Simulation summary

crystal	space group	case	theory	result	measured
buetschliite (K2CaC2O6)	-	-	GLLB-SC	me* 1.66 m0	-
MnCoPt4Al2	R-3m	-	PET-OMat-S (machine-learned potential)	lowest optical phonon frequency at Γ (imaginary shown as negative) 31.03 cm-1	-
ordered HgSe0.5Te0.5	R-3m, rhombohedral	-	GGA-PBEsol	electronic DOS in a window of about ±0.2 eV centered on the Fermi energy 0.601 states/eV per atom; avg. Fermi velocity vF 6.263 10⁵ m/s	-
WZ gallium(III) arsenide	-	uniaxial [11-20] strain of +1.2%	GGA-PBE	⟨ε⊥⟩ -0.262 %	-
ordered CdSe0.2Te0.8	R3m, rhombohedral	-	GGA-PBEsol	theoretical minimum direct energy gap 0.317 eV	CdSe0.2Te0.8 (alloy, F-43m): band gap = 1.43 eV (photoluminescence)
NiRu	P4/mmm, tetragonal	-	GGA-PBEsol	enthalpy of formation 0.16 eV/atom	-
Cd2ZnS3	P3m1, trigonal	-	MACE-MPA-0 (machine-learned potential)	enthalpy of formation -0.68 eV/atom	-
Li2CdSiS4	I-4, tetragonal	-	GGA-PBE	lowest optical phonon frequency at Γ (imaginary shown as negative) 87.52 cm-1; mean electronic dielectric constant ε∞ 4.625	-
PtPd2NiSi4	Pm, monoclinic	(001) plane strained biaxially by -0.75%	GGA-PBE	electronic DOS in a window of about ±0.2 eV centered on the Fermi energy 0.315 states/eV per atom; energy relative to the unstrained structure 1.155 meV/atom; average in-plane normal stress (+ tensile, − compressive) -1.694 GPa	-
ordered ZnS0.5Te0.5	P3m1, trigonal	external pressure of 0.5 GPa	GGA-PBE	relative volume change -0.937 %	-
HfSnO4	R-3m	at 10 GPa	GGA-PBEsol	relative volume change -3.808 %	-
AgAuNi4Sn4	Pm, monoclinic	uniaxial [010] strain of +1.2%	LDA	electronic DOS in a window of about ±0.2 eV centered on the Fermi energy 0.362 states/eV per atom; energy relative to the unstrained structure 0.941 meV/atom; uniaxial stress (+ tensile, − compressive) 1.430 GPa	-
InAl2F9	P4/mmm	-	PET-MAD-S 1.6+D3(BJ) (machine-learned potential)	polycrystalline shear modulus in the Voigt-Reuss-Hill approximation 52.87 GPa; VRH-averaged elastic modulus E 137.9 GPa; elastic stiffness c11 287.2 GPa; elastic stiffness c12 35.34 GPa; elastic stiffness c13 30.21 GPa; elastic stiffness c33 293.1 GPa	-
LaNi2Sn2	I4/mmm, tetragonal	-	rev-vdW-DF2	theoretical electronic band gap 0.00 eV	-
B2AlP2As	P3m1, trigonal	uniaxial [0001] strain of +2.4%, laterally clamped	PBE+D3	lowest optical phonon frequency at Γ (imaginary shown as negative) 108.5 cm-1	-
YPSe2Te2	P-6m2	-	vdW-DF	electronic DOS in a window of about ±0.2 eV centered on the Fermi energy 0.430 states/eV per atom	-